Ge1 Hf2 O8 Si1 [C2], In_Hf (site 2 of 2), 1 of 4 replaced / PBE / lattice constant a 6.833 Å / lattice constant b 10.76 Å / lattice constant c 4.829 Å / mean distance from the doped site to its 8 nearest neighbours 2.296 Å / change in volume per atom 1.841 %
α-Na2MoO4 / r2SCAN / lattice constant a 9.054 Å; vs observed: a = 9.108 Å (298 K)
chalcopyrite AgGaSe2 [I-42d], As_Se, 1 of 16 replaced / PBE / lattice constant a 6.045 Å / lattice constant c 11.29 Å / mean distance from the doped site to its 4 nearest neighbours 2.514 Å / change in volume per atom -0.116 %
Ir6Pt [R-3m], In substituting for Ir (site 1 of 3), 4.17% In / PBE / lattice constant a 2.759 Å / lattice constant c 47.26 Å / mean distance from the doped site to its 12 nearest neighbours 2.786 Å / change in volume per atom 1.146 %